| Compound | Space group | Functional | Average volume per atom [Å3/atom] | measured |
|---|---|---|---|---|
| ZrHf2Se6 | C2/m | PBE+D3(BJ) | 24.3 | - |
| body-centered tetragonal In | - | CHGNet 0.3.0 (machine-learned potential) | 27.7 | volume 26.02 Å³/atom (diffraction) |
| NiPtSiGe | P21 | r2SCAN | 14.3 | - |
| InSe | Pnnm | MACE-MPA-0+D3(BJ) (machine-learned potential) | 25.9 | - |